Cu1 Mn4 O8 (#166) | PBEsol | mass per unit volume: 4.989 g/cm^3 | mean nearest-neighbor separation: 1.927 angstrom | unit-cell parameter a: 5.666 angstrom | c: 14.77 angstrom | ⟨d⟩ from the Cu site to its 6 NNs: 2.159 angstrom
P2 Sr1 (#139) | PBE | mass per unit volume: 3.254 g/cm^3 | mean nearest-neighbor separation: 2.386 angstrom | unit-cell parameter a: 4.333 angstrom | c: 8.130 angstrom | first-shell ⟨d⟩ at the P site: 2.063 angstrom
Co1 Ga2 Ru1 (#123) | LDA | mass per unit volume: 10.18 g/cm^3 | mean nearest-neighbor separation: 2.496 angstrom | unit-cell parameter a: 2.910 angstrom | c: 5.766 angstrom | ⟨d⟩ from the Co site to its 14 NNs: 2.660 angstrom
In2AuCl3 (P-3m1), at 3 GPa | PBEsol | mass per unit volume: 6.065 g/cm^3 | mean nearest-neighbor separation: 2.856 angstrom | shortest bond length from In to its first coordination sphere: 2.988 angstrom | maximum first-shell In–neighbour separation r_max: 3.025 angstrom | volume change: -7.038 %
Ba2 O6 Ti1 Zr1 (#225), (001) biaxial strain, ε = +0.5% | PBEsol | mass per unit volume: 6.220 g/cm^3 | mean nearest-neighbor separation: 2.172 angstrom | shortest bond length from Ti to its first coordination sphere: 1.970 angstrom | maximum first-shell Ti–neighbour separation r_max: 1.989 angstrom | strain component in the direction normal to (001): -0.298 %
S2 Sn1 Zn1 (#166) | PBEsol | mass per unit volume: 5.258 g/cm^3 | mean nearest-neighbor separation: 2.634 angstrom | unit-cell parameter a: 3.799 angstrom | c: 18.81 angstrom | ⟨d⟩ from the Sn site to its 6 NNs: 2.840 angstrom
rock-salt InSb (Fm-3m), +1% biaxial strain in the (001) plane | r2SCAN | mass per unit volume: 6.858 g/cm^3 | mean nearest-neighbor separation: 3.031 angstrom | shortest bond length from In to its first coordination sphere: 3.031 angstrom | maximum first-shell In–neighbour separation r_max: 3.074 angstrom | strain component in the direction normal to (001): -0.437 %; vs measured: unstrained InSb (cubic, F-43m): density 5.775 g/cm³ (300 K)
Bi1 Cl3 (#147) | PBE+D3(BJ) | mass per unit volume: 3.897 g/cm^3 | mean nearest-neighbor separation: 2.732 angstrom | unit-cell parameter a: 6.942 angstrom | c: 19.32 angstrom | ⟨d⟩ from the Cl site to its 2 NNs: 2.738 angstrom; vs measured: Bi1 Cl3 (Pna21): density 4.75 g/cm³ (given as specific gravity)
Ga1 Li1 Se2 (#122) | PBEsol | mass per unit volume: 4.226 g/cm^3 | mean nearest-neighbor separation: 2.441 angstrom | unit-cell parameter a: 5.848 angstrom | c: 10.78 angstrom | ⟨d⟩ from the Li site to its 4 NNs: 2.526 angstrom; vs measured: a = 5.863, c = 10.732 Å (single crystal, 296 K, single-crystal X-ray diffraction); Ga1 Li1 Se2 (Pna21): density 4.24 g/cm³ (single crystal, calculated from X-ray cell)
Ni3 Pt1 Si4 (#123) | PBEsol | mass per unit volume: 8.501 g/cm^3 | mean nearest-neighbor separation: 2.461 angstrom | unit-cell parameter a: 2.797 angstrom | c: 12.07 angstrom | ⟨d⟩ from the Si site to its 14 NNs: 2.654 angstrom
Hg1 Mg1 S5 Zn3 (#160) | LDA | mass per unit volume: 4.725 g/cm^3 | mean nearest-neighbor separation: 2.329 angstrom | unit-cell parameter a: 3.850 angstrom | c: 47.76 angstrom | ⟨d⟩ from the Hg site to its 4 NNs: 2.485 angstrom
N2 V1 W1 (#156) | PBE | mass per unit volume: 11.45 g/cm^3 | mean nearest-neighbor separation: 2.116 angstrom | unit-cell parameter a: 2.813 angstrom | c: 11.12 angstrom | ⟨d⟩ from the V site to its 6 NNs: 2.101 angstrom
Al1 C1 Nb1 Ti1 (#186) | PBEsol | mass per unit volume: 5.365 g/cm^3 | mean nearest-neighbor separation: 2.303 angstrom
Ag1 Cu1 Ir1 Pt1 (#156) | PBE | mass per unit volume: 15.45 g/cm^3 | mean nearest-neighbor separation: 2.716 angstrom | unit-cell parameter a: 2.753 angstrom | c: 9.150 angstrom | ⟨d⟩ from the Pt site to its 12 NNs: 2.747 angstrom
La3ScC (Pm-3m) | PBEsol | mass per unit volume: 5.614 g/cm^3 | mean nearest-neighbor separation: 2.812 angstrom | unit-cell parameter a: 5.194 angstrom | ⟨d⟩ from the Sc site to its 12 NNs: 3.673 angstrom
Pb2ZnS3 (I4/mmm) | PBE | mass per unit volume: 6.408 g/cm^3 | mean nearest-neighbor separation: 2.499 angstrom | unit-cell parameter a: 4.180 angstrom | c: 17.08 angstrom | first-shell ⟨d⟩ at the S site: 2.727 angstrom